Simulation summary

crystal, space group, system, functional, remark, result, experiment
BiEuLi, P6_3/mmc, -, HSE06, -, magnetic moment per atom 2.33 μ_B/atom, -
Cu2ZnSiS4, Pc, -, r2SCAN, -, electron effective mass 0.24 mₑ, -
Cd3SnZnSe5, R3m, -, WC, -, calculated VBM–CBM gap 0.00 eV, -
2H-cuprous aluminate, P6_3/mmc, +1.6% uniaxial deformation along [11-20], PBEsol, -, V/N 10.1 Å³ per atom, unstrained CuAlO2 (P63/mmc): volume 9.99 Å³/atom (diffraction)
WMgN2, P6_3/mmc, -, mBJ, -, orientationally averaged effective hole mass (harmonic average) 0.408 mₑ, -
Ta2FeIr2NiZn2, P-4m2, -, PET-OMat-S (machine-learned potential), without LO-TO splitting, top zone-centre optical mode 231 cm-1, -
Mn3Co3Ni2, Immm, -, PBEsol, -, average DOS within approximately ±0.2 eV of the Fermi level 1.097 states/eV per atom; spin polarization P close to the Fermi level 33.73 %; largest atomic spin magnetic moment 2.638 μ_B, -
C18H12N4, P-1, -, rVV10, -, V/N 10.5 Å³ per atom, "volume 11.19 Å³/atom (295 K, diffraction)"
GeSi7, P-4m2, -, vdW-DF-cx, -, wavenumber of the lowest-lying optical phonon at the Brillouin zone centre (negative if imaginary) 96.48 cm-1, -
PtFr2H4, I4/mmm, -, r2SCAN+rVV10, -, calculated E_g^dir 2.707 eV, -
Al3NiHf2, R-3m, -, LDA, -, bulk elastic modulus 153 GPa, -
Cu3RhNi, Imm2, -, SevenNet-l3i5 (machine-learned potential), -, V/N 12.3 Å³ per atom, -
SnMn3, P6_3/mmc, applied [0001]–[1-100] shear of +3.6%, r2SCAN, -, magnetic moment per atom 2.79 μ_B/atom, -
Pd2Ir7La3, R-3m, -, SG4, -, formation energy per atom -0.53 eV atom⁻¹, -
Cd2ZnFe3, P4/mmm, -, LDA, -, average DOS within approximately ±0.2 eV of the Fermi level 0.610 states/eV per atom; spin polarization P close to the Fermi level -53.46 %; isotropic shear modulus μ (Hill approximation) 60.69 GPa; VRH Young's modulus 160.7 GPa; elastic constant C11 279.2 GPa; elastic constant C12 69.32 GPa, -
Zn2Pt2Sm, P4/mmm, (110) in-plane biaxial strain of +0.8%, SevenNet-0 (machine-learned potential), doubtful: it relaxed to a cell whose proportions differ from the given one's by over 8%, V/N 19.2 Å³ per atom, -
ZrOTe, P6_3mc, -, TM, -, average DOS within approximately ±0.2 eV of the Fermi level 0.271 states/eV per atom, -
cubic SrVO3, Pm-3m, +6.75% shear strain between [110] and [001], PBEsol, doubtful, energy difference ΔE with respect to the unstrained lattice 18.67 meV/atom; τ 8.012 GPa, -
FeCo3Hf2, R-3m, -, PBEsol, -, V/N 13.1 Å³ per atom, -
BiMnO, R-3m, -, PBEsol, -, magnetic moment per atom 1.29 μ_B/atom, -
D019 GaMn3, P6_3/mmc, -, PBEsol, -, magnetic moment per atom 0.76 μ_B/atom, "saturation moment per atom 0.015 μB (Ni3Sn type (D0_19), 0 K, from saturation magnetization)"
AlB4N5, I-4, -1.5% uniaxial strain along [001], r2SCAN, -, V/N 6.7 Å³ per atom, -
GaSr4Si3, Pmm2, -, N12, -, V/N 26.9 Å³ per atom, -
RuHf2Ge, P2_1/m, -, r2SCAN, -, V/N 18.4 Å³ per atom, -
BiHfSrNaO6, F-43m, -, DD-PBE0, -, calculated VBM–CBM gap 3.67 eV, -
Ge2Sn3C3, Pm, +1.5% uniaxial deformation along [100], r2SCAN, -, longest center-to-vertex distance in the C coordination polyhedron 2.255 Å; average transverse strain -0.420 %, -
Ga8Te5Se3, Pm, "Pm-ordered, unlike-pair fraction 19%", r2SCAN+D3(BJ), -, V/N 28.2 Å³ per atom, -
Ag2CuSn, Fm-3m, -, r2SCAN+rVV10, -, V/N 17.2 Å³ per atom, -
silver metavanadate, R-3, -, PBEsol, -, electron effective mass 2.34 mₑ, -
C6H7NSe3, P2_1/m, -, HISS, -, electron effective mass 1.39 mₑ, -
AlYBaO4, Imma, -, PBE0, -, calculated E_g^dir 5.071 eV, -
SnHfS3Te, P3m1, -, rev-vdW-DF2, -, average DOS within approximately ±0.2 eV of the Fermi level 0.352 states/eV per atom, -